First-principles data

Compound, Space group, System, Method, Remark, Result, measured
lead monoxide (PbO), "Pmn21, No. 31", -1.6% (010) biaxial strain, rev-vdW-DF2, -, wavenumber of the lowest-lying optical phonon at the Brillouin zone centre (negative if imaginary) 45.42 cm^-1, -
stannous oxide (SnO), "P4/nmm, No. 129", with the lattice vectors of PbO, rev-vdW-DF2, -, calculated band gap 1.12 eV, unstrained SnO (P4/nmm): band gap = 0.7 eV
MoSSe, "P-6m2, No. 187", +1% (0001) biaxial strain, PBE+D3(BJ), -, lattice parameter a 3.242 angstrom; c lattice constant 12.36 angstrom; density ρ 6.111 g cm⁻³; average nearest-neighbor distance 2.471 angstrom; min. Mo–1NN distance 2.421 angstrom; maximum distance from Mo to its first-shell neighbors 2.521 angstrom, -
IrPdGe, "P4/nmm, No. 129", -, GGA-PBEsol, -, cell volume per atom 15.4 Å³ per atom, -
SnSi2O6, C2, -, WC, -, calculated smallest direct gap 3.265 eV, -
paraelectric antimony sulfide iodide, "Pnma, No. 62", under uniaxial strain of +2.4% in the [010] direction, rev-vdW-DF2, -, cell volume per atom 30.3 Å³ per atom, unstrained SbSI (Pnma): volume = 29.49 Å³/atom (diffraction)
Ge2As2STe4, Cm, -, r²SCAN, -, formation energy 0.01 eV/atom, -
hcp Ni, P63/mmc, -, GGA-PBEsol, -, cell volume per atom 10.4 Å³ per atom, Ni (Fm-3m): volume = 10.94 Å³/atom (diffraction)
ordered Sc0.8Al0.2N, "I4/mmm, No. 139", -, r²SCAN, without LO-TO splitting, highest-frequency Γ mode without LO–TO splitting 792 cm^-1, -
Si2GeC, "P63mc, No. 186", +1.5% (0001) biaxial strain, GGA-PBE, -, lattice parameter a 3.530 angstrom; c lattice constant 11.85 angstrom; density ρ 3.659 g cm⁻³; average nearest-neighbor distance 2.066 angstrom; min. Ge–1NN distance 2.302 angstrom; maximum distance from Ge to its first-shell neighbors 2.399 angstrom, -
BaPbZr2O6, "Amm2, No. 38", -3% (100) biaxial strain, GGA-PBEsol, -, E(ε) − E(0) 29.45 meV/atom; ⟨σ_∥⟩ (tension positive) -11.32 GPa, -
ZnGeCS, "Pmm2, No. 25", -, PET-MAD-S 1.6 (machine-learned potential), -, wavenumber of the lowest-lying optical phonon at the Brillouin zone centre (negative if imaginary) 132.2 cm^-1, -
Ta2WOs, "Fm-3m, No. 225", -, PET-OMat-S (machine-learned potential), -, bulk modulus B 266 GPa, -
Cd2CuO3, "Immm, No. 71", +0.5% (100) biaxial strain, GGA-PBEsol, -, average DOS within approximately ±0.2 eV of the Fermi level 0.141 states/eV per atom; E(ε) − E(0) 0.597 meV/atom; ⟨σ_∥⟩ (tension positive) 1.785 GPa, -
hexagonal diamond silicon, "P63/mmc, No. 194", under uniaxial strain of -1.2% in the [1-100] direction, CHGNet 0.3.0 (machine-learned potential), without LO-TO splitting, highest-frequency Γ mode without LO–TO splitting 402 cm^-1, "unstrained Si (4-layer polytype, P63/mmc): highest zone-centre phonon = 516 cm⁻¹ (powder, Raman at room temperature)"
3R-tungsten disulphide, "R3m, No. 160", -1.2% (0001) biaxial strain, vdW-DF-C09, -, harmonic mean of the directional hole effective masses 0.658 m0; E(ε) − E(0) 4.873 meV/atom; ⟨σ_∥⟩ (tension positive) -3.818 GPa, "WS2 (single layer, P63/mmc): hole mass = 0.4 m_e (monolayer, film, 110 K, ARPES)"
ordered Hf0.75Zr0.25O2, "P-4m2, No. 115", "+3% (110) biaxial strain, out-of-plane dimension fixed", GGA-PBE, -, E(ε) − E(0) 22.84 meV/atom; ⟨σ_∥⟩ (tension positive) 10.34 GPa, -
ordered Ba0.5Sr0.5TiO3, "Amm2, No. 38", +3% (001) biaxial strain, HSE, -, calculated smallest direct gap 3.715 eV, "Ba0.5Sr0.5TiO3 (alloy, Pm-3m): smallest direct gap = 3.96 eV (film, optical transmittance)"
GdAuGe3, "Cmmm, No. 65", -, PBE+U, -, cell volume per atom 21.7 Å³ per atom, -
Pb2TiCrO6, "P4/mmm, No. 123", -, r²SCAN, -, net spin moment 0.20 Bohr magnetons per atom, -
Fe3Sn, "Pm-3m, No. 221", with the lattice vectors of Fe3Ga, GGA-PBEsol, -, net spin moment 1.55 Bohr magnetons per atom, "Fe3Sn (P63/mmc): net moment = 1.7 μB/atom (at 2 K, by SQUID magnetometry, on a single crystal)"
gadolinium oxybromide (GdOBr), "P4/nmm, No. 129", -1% (001) biaxial strain, DFT-LDA, -, maximum local spin moment 6.874 μ_B, -
ordered Ga0.75Al0.25P, "P3m1, No. 156", -, GGA-PBEsol, doubtful, electron effective mass 0.33 m0, -
AgCuCr2O4, "C2/m, No. 12", -, SevenNet-l3i5+D3(BJ) (machine-learned potential), -, wavenumber of the lowest-lying optical phonon at the Brillouin zone centre (negative if imaginary) 74.29 cm^-1, -
YAu2Tl, "Fm-3m, No. 225", -, MS2, -, calculated band gap 0.00 eV, -
AuAlBr4, "R-3m, No. 166", -, PBE+D3(BJ), -, formation energy -0.50 eV/atom, -
MgMnO3, "R-3, No. 148", -, GGA-PBEsol, -, formation energy -2.24 eV/atom, -
β-cobalt, -, -, WC, -, cell volume per atom 10.5 Å³ per atom, volume = 11.13 Å³/atom (diffraction)
spinel nickel cobalt sulfide, -, "+3% [001] uniaxial strain, lateral dimensions fixed", GGA-PBE, -, average DOS within approximately ±0.4 eV of the Fermi level 0.572 states/eV per atom, -
Cs2TlFeF6, "Fm-3m, No. 225", -, GGA-PBEsol, -, calculated band gap 0.68 eV, -
MnFeNi6, P4/mmm, +1.2% uniaxial strain along [001], MEAM (force field), -, E(ε) − E(0) 0.706 meV/atom; stress along the uniaxial loading direction (positive for tension) 1.676 GPa, -
Sc2InN3, I4/mmm, -, GGA-PBEsol, -, cell volume per atom 11.6 Å³ per atom, -